Simulation summary

crystal & symmetry & system & method & remark & result & measured \\
\hline
Ga2BAs3 & #156 & - & HSE03 & - & computed band-gap energy 0.6 eV & - \\
RhNiSi2 & #99 & - & DFT (PBEsol) & doubtful: the cell is unstable against strain in DFT & elastic tensor component C11 209.4 GPa; elastic tensor component C12 227.2 GPa; elastic tensor component C13 152.1 GPa; elastic tensor component C33 378.8 GPa; elastic tensor component C44 120.4 GPa & - \\
NbCo2Zn & #225 & - & DFT (PBEsol) & without LO-TO splitting & maximum zone-center phonon frequency (no LO-TO splitting) 236 cm⁻¹ & - \\
LaNiIn3 & #119 & - & DFT (PBEsol) & without LO-TO splitting & maximum zone-center phonon frequency (no LO-TO splitting) 190 cm⁻¹ & - \\
SrZnNiSi2N & #22 & - & HSE06 hybrid DFT & - & computed band-gap energy 0.0 eV & - \\
ZrV2O4 & #74 & - & HSE06 hybrid DFT & - & net magnetic moment μ 0.0 Bohr magnetons per atom & - \\
titanium orthosilicate (TiSiO4) & #30 & - & rigid-ion Morse (force field) & doubtful: it relaxed to a cell whose proportions differ from the given one's by over 8% & polycrystalline shear modulus in the Voigt-Reuss-Hill approximation 96.45 GPa; Hill-averaged Young's modulus 244.2 GPa; Poisson's ratio (Hill) 0.266; isotropic aggregate VP 8.751 km s⁻¹; transverse sound velocity vt of the polycrystalline aggregate 4.941 km s⁻¹; Debye characteristic temperature from elastic data 764.5 K & - \\
VWS2Se2 & #8 & in the unit cell of MoWS2Se2 & r2SCAN+SOC & - & computed band-gap energy 0.0 eV & - \\
Hf2CrMn3 & #166 & +1.5% [1-100] uniaxial strain & MACE-MPA-0 (machine-learned potential) & without LO-TO splitting & maximum zone-center phonon frequency (no LO-TO splitting) 338 cm⁻¹ & - \\
PtTe & #194 & - & DFT (PBEsol) & - & lowest zone-center optical phonon frequency (negative if imaginary) 40.12 cm⁻¹ & - \\
ScNi4Cu & F-43m & - & RPA@r2SCAN & - & formation energy from the elements -0.3 eV/atom & - \\
HfNbCN & #160 & - & DFT-LDA & doubtful: it includes the strain energy of another functional's geometry & formation energy from the elements -1.4 eV/atom & - \\
Ba2BiI & R-3m & - & GLLB-SC & - & computed band-gap energy 2.2 eV & - \\
TaNbCo6Al4 & I4/mmm & - & mBEEF & - & electronic DOS in a window of about ±0.4 eV centered on the Fermi energy 0.494 states/eV per atom & - \\
SrBe2P2 & I4/mmm & - & MACE-MPA-0 (machine-learned potential) & - & formation energy from the elements -0.7 eV/atom & - \\
ScInAl2N4 & #115 & - & DFT (PBEsol) & - & electron band mass 0.27 m_0 & - \\
Cd2Rh2Ge & #12 & - & HSE12s & - & V/N 18 A^3/atom & - \\
ZrTiNSe & #160 & - & DFT (PBEsol) & - & V/N 14 A^3/atom & - \\
SrPt3Ga2 & P6/mmm & - & optB86b-vdW & - & V/N 18 A^3/atom & - \\
Pd6Te3Se & R3 & - & DFT (PBEsol) & - & electronic DOS in a window of about ±0.4 eV centered on the Fermi energy 0.357 states/eV per atom; polycrystalline shear modulus in the Voigt-Reuss-Hill approximation 33.71 GPa; Hill-averaged Young's modulus 90.66 GPa; highest phonon frequency at q = 0 for the cell used in the calculation 211.8 cm⁻¹; enthalpy of mixing ΔH_mix from the R32 end members Pd3Te2 and Pd3Se2 2.397 meV/atom; Poisson's ratio (Hill) 0.345 & - \\
ordered ZnS0.6Te0.4 & #5 & -3% [010] uniaxial strain & DFT (PBEsol) & - & lowest zone-center optical phonon frequency (negative if imaginary) 72.34 cm⁻¹ & - \\
Rb2NaRhI4Br2 & #12 & under 1 GPa pressure & HSE06 hybrid DFT & - & computed smallest valence-to-conduction band gap at the same k-point 2.317 eV & - \\
FeZnSn2O6 & #146 & - & r2SCAN meta-GGA & doubtful: the cell's symmetry or starting geometry may have kept it from a lower structure & electronic DOS in a window of about ±0.2 eV centered on the Fermi energy 0.491 states/eV per atom; spin polarization ratio near the Fermi energy -95.94 % & - \\
Ca2HgNBi & #123 & - & HSE06 hybrid DFT & - & formation energy from the elements -0.5 eV/atom & - \\
rocksalt gallium nitride & #225 & - & MACE-MPA-0 (machine-learned potential) & - & formation energy from the elements 0.0 eV/atom & GaN (P63mc): formation enthalpy -160 kJ/mol (298 K, thermochemical tables) \\
SrLi2GeS2Se2 & C2 & +2% biaxial strain in the (001) plane, other dimensions held & r2SCAN meta-GGA & - & E_strain 5.540 meV/atom; average in-plane normal stress (+ tensile, − compressive) 1.870 GPa & - \\
ordered Sn0.6Si0.4 & #44 & - & DFT (PBEsol) & without LO-TO splitting & maximum zone-center phonon frequency (no LO-TO splitting) 376 cm⁻¹ & - \\
fluorite-type platinum dialuminide & - & +2.4% [111] uniaxial strain & SevenNet-l3i5 (machine-learned potential) & - & V/N 18 A^3/atom & unstrained PtAl2 (Fm-3m): volume 17.20 Å³/atom (diffraction) \\
NaNO2 & Imm2 & at 2.5 GPa & PET-OMat-S (machine-learned potential) & without LO-TO splitting & maximum zone-center phonon frequency (no LO-TO splitting) 1324 cm⁻¹ & NaNO2 (Imm2) at ambient pressure: highest zone-centre phonon 1327 cm⁻¹ (powder, Raman) \\
thallium(III) phosphate (TlPO4) & #82 & - & SG4 & - & elastic tensor component C33 16.63 GPa; elastic tensor component C44 9.79 GPa; Poisson's ratio (Hill) 0.355; isotropic aggregate VP 2.267 km s⁻¹; transverse sound velocity vt of the polycrystalline aggregate 1.074 km s⁻¹; Debye characteristic temperature from elastic data 137.7 K & - \\
Ca4Zn & #87 & - & r2SCAN+SOC & doubtful: it includes the strain energy of another functional's geometry & formation energy from the elements -0.1 eV/atom & - \\
SrCaBi2O6 & #146 & (10-10) plane strained biaxially by -2.25% & r2SCAN meta-GGA & - & lattice parameter c 14.22 Å; ρ 7.169 g/cm3; average distance from each atom to its closest neighbor 2.168 Å; shortest center-to-vertex distance in the Sr coordination polyhedron 2.467 Å; longest Sr bond length in the first coordination shell 2.811 Å; out-of-plane strain ε⊥ for the (10-10) orientation 1.988 % & - \\